DFT results

formula; space group; theory; volume [A^3/atom]; experiment
Cd6InSb4I3; No. 146; r2SCAN+rVV10; 36.5; -
titanium nitride (Ti3N2); No. 62; DFT (r2SCAN); 11.3; -
ordered In0.25Al0.75Sb0.25As0.75; No. 160; DFT (r2SCAN); 25.7; -
barium silver arsenide (Ba2AgAs); No. 225; r2SCAN+rVV10; 31.6; -
rubidium copper cadmium telluride (RbCuCdTe2); No. 62; HSE06+D3; 27.9; -
TeO2; I41md; hybrid DFT (HSE06); 17.6; TeO2 (P41212): volume = 14.66 Å³/atom (diffraction)
NaAl4W3Re4O27; No. 7; DFT (r2SCAN); 13.0; -
calcium metaborate (CaB2O4); No. 60; hybrid DFT (HSE06); 11.2; volume = 10.98 Å³/atom (diffraction)
Ba2CuWO6; I4/mmm; r2SCAN+U; 13.5; Ba2CuWO6 (I4/m): volume = 13.37 Å³/atom (diffraction)
Cs3LuHf2Ge3TeO16; No. 8; r2SCANh; 21.2; -
AuBi2 intermetallic; No. 139; optB86b-vdW; 26.1; -
La2Zr3O9; P-1; DFT (r2SCAN); 13.4; -